First-principles data

Calculations on Bi substituting for Si in willemite-II Si3N4 [I-43d] (1 in 12) with DFT (PBEsol) yield a ΔE$_{sub}$ of 6.86 eV.
Calculations on a 2D sheet of BiSbSe$_{2}$Te [R3m, rhombohedral] (2 layers thick) with r2SCAN+D3(BJ) yield a calculated minimum direct band gap of 0.798 eV. Measurements on bulk BiSbSe2Te (tetradymite solid solution, R-3m) find a band gap of 0.3 eV (77 K, scanning tunneling spectroscopy).
Calculations on a 2D sheet of 3R-niobium disulfide [R3m, rhombohedral] (4 layers thick) with r2SCAN+D3(BJ) yield a cleavage energy E$_{cl}$ of 0.47 J/m².
With MEAM (force field), we obtain for L12 NiFe$_{3}$ a mixing energy relative to Fe and Ni in the Fm-3m structure of -11.07 meV per atom.
Calculations on the (101) surface of EuFe2As2 [I4/mmm] (7.4 Å film) with DFT (PBEsol) yield an electron work function of 4.53 eV.
Calculations on the (10-10) wurtzite magnesium oxide surface [P6$_{3}$mc, hexagonal] (5.7 Å thick film) with DFT-LDA yield an ionization potential (IP) of 5.89 eV. In experiments on MgO (Fm-3m), the ionisation energy is 6.7 eV (MIES).
Calculations on MoSi2-type Hf2Cu [I4/mmm] with DFT (PBE) yield a DOS within ~0.4 eV of E$_{F}$ of 0.599 states/eV per atom.
Calculations on Zn$_{2}$HgCd$_{2}$SeS$_{4}$ [Cm, monoclinic] with Stillinger-Weber (force field) yield a bulk modulus of 70 GPa.
With r2SCAN+D4, we obtain for $\mathrm{v_{Zn}}$ (q = 0) (site 1 of 2) in Zn$_{3}$HgS$_{4}$ [P-4m2, tetragonal] (biaxially strained by +1.2% in the (001) plane (ordered-cell indices), supercell of 32 atoms, chemical potentials of the pure elements) a defect formation enthalpy ΔH$_{f}$ of 4.35 eV.
With PBEsol0, we obtain for the (100) surface of Li3PS4 [I-42m] (8.3 Å film) a calculated energy band gap of 3.83 eV.
Calculations on a 2D sheet of boron nitride [P-6m2, hexagonal] (thickness 1 layer) with MS2 yield a CBM depth below vacuum of 0.98 eV. As measured, BN (cubic, F-43m) has an electron affinity of -0.3 eV.
With DFT-LDA, we obtain for Sn$_{3}$TiSi$_{4}$S$_{16}$ [I-4m2, tetragonal] (remark: doubtful: the cell and its end members may not have kept one structure) a ΔE$_{mix}$ vs. P-4m2 SnSiS$_{4}$ and P-4m2 TiSiS$_{4}$ of 6.496 meV per atom.